DFT results

* CsScCl3 (space group P63/mmc): PET-OMat-S (machine-learned potential) V/N 30.9 Å3/atom; vs experimental value: volume 28.28 Å³/atom (diffraction)
* LaCa$_{2}$GeP (space group No. 99): LAK V/N 33.8 Å3/atom
* pre-perovskite PbTiO3 (space group I4/m), -1% uniaxial strain along [110]: optB88-vdW V/N 15.0 Å3/atom; vs experimental value: unstrained PbTiO3 (I4/m): volume 14.65 Å³/atom (293 K, diffraction)
* Al$_{3}$In$_{2}$Sc$_{2}$N$_{7}$ (space group No. 160), biaxially strained by -1% in the (0001) plane: PBEsol V/N 10.2 Å3/atom
* NbSbCl (space group No. 160): PBE+D3(BJ) V/N 22.3 Å3/atom
* Fe2Ni (space group P-3m1): CHGNet 0.3.0 (machine-learned potential) V/N 11.5 Å3/atom
* Pb2Ge3Si7 (space group Cm): PBEsol V/N 23.1 Å3/atom
* NbTaCN (space group No. 156), biaxially strained by -1.2% in the (10$\bar{1}$0) plane: revPBE V/N 13.8 Å3/atom
* Mg$_{2}$Ni$_{3}$Pd$_{3}$N$_{2}$ (space group No. 99): PBE V/N 12.9 Å3/atom
* Al$_{2}$GaMn$_{2}$Ge (space group No. 99), biaxially strained by +1.6% in the (001) plane: PBE V/N 15.4 Å3/atom
* NbSiAs (space group No. 129): r2SCAN V/N 16.2 Å3/atom; vs experimental value: volume 16.04 Å³/atom (diffraction)
* Ru$_{2}$SrBaO$_{6}$ (space group No. 44), at 5 GPa: MACE-MPA-0 (machine-learned potential) V/N 12.6 Å3/atom
* SnZnPt$_{2}$ (space group No. 216), at 8 GPa: PET-OMAD-S (machine-learned potential) V/N 15.5 Å3/atom
* SnIn$_{2}$CdSb$_{4}$ (space group No. 8): PET-OMAD-S (machine-learned potential) V/N 34.4 Å3/atom
* ordered Si$_{0.5}$Ge$_{2.5}$N$_{4}$ (space group No. 6): PBE V/N 12.5 Å3/atom
* ordered Ta$_{0.5}$Nb$_{0.5}$C (space group No. 164): PBEsol V/N 11.2 Å3/atom
* Cd2SeSO8 (space group Pm), (001)-plane biaxial strain: +1%: PBE V/N 13.9 Å3/atom
* Ni$_{2}$Co$_{2}$SiGe (space group No. 187): r2SCAN V/N 11.0 Å3/atom
* Cd$_{4}$PTe$_{2}$Br (space group No. 25), uniaxial [100] strain of +1.6%: PET-OMat-S+D3(BJ) (machine-learned potential) V/N 32.3 Å3/atom
* SbTlSe2 (space group R-3m): PBEsol V/N 27.5 Å3/atom; vs experimental value: SbTlSe2 (Cmmm): volume 28.21 Å³/atom (diffraction)
* NbZr$_{2}$CN$_{2}$ (space group No. 8), ordered, space group Cm, 44% unlike pairs: PBEsol V/N 12.5 Å3/atom
* ScNaF$_{4}$ (space group No. 174), biaxially strained by -1% in the (11$\bar{2}$0) plane: PET-OMat-S (machine-learned potential) V/N 11.0 Å3/atom; vs experimental value: unstrained ScNaF4 (P31): volume 12.50 Å³/atom (293 K, diffraction)
* ordered Na$_{0.8}$Li$_{0.2}$F (space group No. 139), biaxially strained by -1% in the (001) plane: r2SCAN V/N 11.3 Å3/atom
* Al$_{2}$Co$_{3}$GeO$_{8}$ (space group No. 44), uniaxial [100] strain of -1.5%: PET-OMat-S (machine-learned potential) V/N 10.2 Å3/atom